DFT results

According to PET-MAD-S 1.6 (machine-learned potential), Cs2CdHgCl6 (space group Fm-3m) has a volume of 30 Å3/atom.
According to GGA-PBEsol, BaRu₂P₂ (space group I4/mmm) has a volume of 19 Å3/atom.
At the MACE-MPA-0 (machine-learned potential) level, AgSnTeSe (space group R3m) shows a volume of 26 Å3/atom.
At the r2SCAN meta-GGA level, Ta₂TiC₃ (space group Immm) shows a volume of 11 Å3/atom.
According to GGA-PBEsol, clinopyroxene magnesium metagermanate (space group C2/c) has a volume of 11 Å3/atom. Measurements on MgGeO3 (C2/c) find a volume of 10.88 Å³/atom (293 K, diffraction).
At the PET-OMat-S (machine-learned potential) level, BaC₂N₂S₂ (space group C2/c) shows a volume of 23 Å3/atom. As measured, BaC2N2S2 (C2/c) has a volume of 21.29 Å³/atom (diffraction).
According to GGA-PBE, RuCoCuAl₃ (space group Amm2) has a volume of 13 Å3/atom.
At the PET-MAD-S 1.6 (machine-learned potential) level, LiAg (space group I4₁/amd) shows a volume of 17 Å3/atom. As measured, LiAg (Pm-3m) has a volume of 15.90 Å³/atom (diffraction).
According to SevenNet-0 (machine-learned potential), Ni₂Cu₃Al₅ (space group P4/mmm) (remark: doubtful: it relaxed to a cell whose proportions differ from the given one's by over 8%) has a volume of 13 Å3/atom.
According to GGA-PBEsol, ordered Al₀.₂₅In₀.₇₅N (space group P-43m) has a volume of 14 Å3/atom.
At the EAM (force field) level, CoAg2Cu (space group Ama2) shows a volume of 15 Å3/atom.
According to MACE-MPA-0 (machine-learned potential), Sn₅PbS₄Se₂ (space group Amm2) has a volume of 27 Å3/atom.
According to r2SCAN meta-GGA, Lu₂Co₃Ru₃B₄ (space group Cmmm) has a volume of 12 Å3/atom.
According to GGA-PBE, InGaAl₂N₄ (space group Pm) has a volume of 12 Å3/atom.
According to r2SCAN meta-GGA, La2CeIr9 (space group R3m) has a volume of 18 Å3/atom.
At the GGA-PBEsol level, LaCu₂In (space group Fm-3m) shows a volume of 19 Å3/atom. Experimentally, it has a volume of 20.14 Å³/atom (diffraction).
According to MACE-MPA-0 (machine-learned potential), A15 Nb₃Pb has a volume of 19 Å3/atom. In the lab, Nb3Pb (Pm-3n) shows a volume of 18.30 Å³/atom (diffraction).
According to GGA-PBEsol, dibarium nitride (space group R-3m) has a volume of 34 Å3/atom. Experiment gives Ba2N (R-3m) a volume of 35.03 Å³/atom (293 K, diffraction).
According to PET-MAD-S 1.6+D3(BJ) (machine-learned potential), MoSeTe (space group P-3m1) has a volume of 23 Å3/atom.
According to GGA-PBEsol, NbWCN (space group P3m1) has a volume of 11 Å3/atom.
According to GGA-PBEsol, ordered In₀.₂₅Ga₀.₇₅Sb (space group P-43m) has a volume of 30 Å3/atom.
According to rev-vdW-DF2, W₂Mo₂SeTe₇ (space group Pm) has a volume of 25 Å3/atom.
According to PET-OMat-S (machine-learned potential), ordered GaSb₀.₅P₀.₅ (space group P-4m2) has a volume of 25 Å3/atom.
According to SevenNet-0 (machine-learned potential), BST50 (space group I4mm) has a volume of 13 Å3/atom.